Calculated properties

1. Cd5Se4SnTe2 (Pmm2, #25): GGA-PBEsol atomic volume 25.0 Å³/atom
2. C3H12GaN (R3m, #160), at 6 gigapascals: HSE06+D3 atomic volume 7.1 Å³/atom [lab value: C3H12GaN (R3m) at ambient pressure: volume 9.78 Å³/atom (150 K, diffraction)]
3. RuO4 (C2/c), +2% biaxial strain in the (001) plane: PET-OMat-S+D3(BJ) (machine-learned potential) atomic volume 16.2 Å³/atom
4. CdHf4Pt4Zn3 (P-1, #2), +2.4% biaxial strain parallel to (010): GGA-PBEsol atomic volume 17.6 Å³/atom
5. CN4Nb2Ta3 (P3m1, #156): r²SCAN atomic volume 10.9 Å³/atom
6. Ba4N2S (Fd-3m): GGA-PBEsol atomic volume 30.0 Å³/atom
7. AsBi2Cd6Ti15 (Fmmm, #69): GGA-PBEsol atomic volume 17.5 Å³/atom
8. AgZnAsO4 (I-4): r²SCAN atomic volume 14.6 Å³/atom
9. rock-salt zinc sulfide (Fm-3m, #225), -0.8% biaxial strain parallel to (001): PET-OMat-S (machine-learned potential) atomic volume 16.5 Å³/atom [lab value: unstrained ZnS (16-layer polytype, P63mc): volume 19.78 Å³/atom (diffraction)]
10. AsCd2Na2P (P-4m2, #115): TPSS atomic volume 23.2 Å³/atom
11. AgAsCu2Se4 (P-42m, #111): LDA atomic volume 19.2 Å³/atom
12. scandium dioxide (P42/mnm, #136): HSE atomic volume 12.6 Å³/atom
13. Cd5O6Zn (P31m, #157): SevenNet-l3i5 (machine-learned potential) atomic volume 16.2 Å³/atom
14. Cu3Ge4O12Sr (Im-3, #204), -1% biaxial strain parallel to (001): PET-OMat-S (machine-learned potential) atomic volume 9.9 Å³/atom
15. Ni7Pd2 (P-62m, #189): HSE (remark: doubtful: the cell isn't fully relaxed) atomic volume 12.8 Å³/atom
16. BiNa5O5 (C2/m, #12): r²SCAN atomic volume 13.7 Å³/atom